Calculated properties

With DFT-r2SCAN, we obtain for CaScAlSiO₆ [C2] a highest polar LO phonon frequency of 1048 cm⁻¹.
With DFT-r2SCAN, we obtain for Ba₃SrTa₂O₉ [P6₃/mmc] a V/N of 16.6 Å3/atom. Experiment gives it a volume of 16.34 Å³/atom (diffraction).